Computed values

MnP-type PtSi, at a pressure of 12 GPa by PET-MAD-S 1.6 (machine-learned potential) → V/N 14 Å3/atom; vs experimental value: PtSi (Pnma) at ambient pressure: volume 14.79 Å³/atom (diffraction)
Ag2AlBZrO6 in No. 160 by RPBE → V/N 14 Å3/atom
MnP-type NiSi in No. 62, (100) in-plane biaxial strain of -0.5% by PET-OMAD-S (machine-learned potential) → V/N 12 Å3/atom; vs experimental value: unstrained NiSi (Pnma): volume 12.10 Å³/atom (diffraction)
SnS2 in No. 87, +1.5% strain applied along the [001] axis by SevenNet-0 (machine-learned potential) → V/N 28 Å3/atom
PdAu2Sn in No. 225 by PET-OMat-S (machine-learned potential) → V/N 19 Å3/atom
Zn5Hg2SeTe6 in No. 44 by r²SCAN → V/N 29 Å3/atom
ordered Ge0.25Si0.75 in No. 44 by PBE → V/N 21 Å3/atom
Ir4Cd in No. 166 by r²SCAN → V/N 15 Å3/atom
AgCuAl2 in No. 25 by PBE → V/N 15 Å3/atom
Co3Ni in No. 10, +0.5% strain applied along the [001] axis by EAM (force field) → V/N 11 Å3/atom
laitakarite (Bi4Se3) in R-3m, +2% biaxial strain in the (11-20) plane by GFN1-xTB (tight binding) → V/N 28 Å3/atom; vs experimental value: unstrained Bi4Se3 (R-3m): volume 30.08 Å³/atom (diffraction)
quartz (SiO2) in No. 154 by non-SCC DFTB (tight binding) → V/N 12 Å3/atom; vs experimental value: volume 13.03 Å³/atom (diffraction)
Sc2In3GaN6 in No. 99 by PET-OMAD-S (machine-learned potential) → V/N 12 Å3/atom
rhombohedral perovskite LaAlO3 by LDA → V/N 11 Å3/atom; vs experimental value: volume 11.05 Å³/atom (diffraction)
B2 NiZr by PET-OMat-S (machine-learned potential) → V/N 16 Å3/atom; vs experimental value: NiZr (Cmcm): volume 16.65 Å³/atom (diffraction)
AgH2N in I-4, at 2 GPa by r²SCAN → V/N 10 Å3/atom
BePbCTe in No. 24 by PET-MAD-S 1.6 (machine-learned potential) → V/N 24 Å3/atom
Cu2TlSe2 in No. 139 by r²SCAN → V/N 21 Å3/atom
InAlO3 in Pm-3m, at 3 GPa by PBE+D3(BJ) → V/N 10 Å3/atom
hexagonal perovskite NaBa3Ru2O9 by MACE-MPA-0 (machine-learned potential) (remark: not the ground state) → V/N 15 Å3/atom; vs experimental value: volume 14.40 Å³/atom (293 K, diffraction)
LiGaAsCl in I212121 by PBE → V/N 24 Å3/atom
MoSTe in No. 160, (0001) in-plane biaxial strain of +3% by LDA → V/N 21 Å3/atom
TaNbN in P4/nmm by SevenNet-0 (machine-learned potential) → V/N 13 Å3/atom
MoSSe in No. 156 by optB88-vdW → V/N 20 Å3/atom
CaFCl in No. 194 by PBE → V/N 19 Å3/atom; vs experimental value: CaFCl (P4/nmm): volume 17.23 Å³/atom (diffraction)
Fe2OSe in P4/mmm by PBE+D2 (remark: not the ground state) → V/N 13 Å3/atom
ScInAl2N4 in P1, P1 order with 67% unlike pairs by PBE → V/N 13 Å3/atom
ordered Sc0.625Al0.125In0.25N in No. 3 by PBEsol → V/N 11 Å3/atom
VNbCP in No. 187, (10-10) in-plane biaxial strain of -1.6% by PET-MAD-S 1.6 (machine-learned potential) → V/N 12 Å3/atom
2H-GaP by revPBE → V/N 21 Å3/atom; vs experimental value: GaP (F-43m): volume 20.24 Å³/atom (diffraction)
CsCl-type LaHg by PBEsol+SOC → V/N 28 Å3/atom; vs experimental value: volume 28.25 Å³/atom (diffraction)
ordered Ba0.5Sr0.5ZrO3 in No. 225, (111) in-plane biaxial strain of +1.6% by PET-MAD-S 1.6 (machine-learned potential) → V/N 15 Å3/atom